DFT results

| compound | symmetry | observed | method | cell volume per atom [A^3/atom] |
|---|---|---|---|---|
| pucherite (BiVO4) | - | volume 13.44 Å³/atom (diffraction) | DFT (r2SCAN) | 13 |
| YRh2Bi2 | Pmmn | - | DFT (r2SCAN) | 22 |
| half-Heusler GdPdBi | - | - | DFT-PBEsol | 25 |
| Y2IrSi | Amm2 | - | PET-OMat-S (machine-learned potential) | 22 |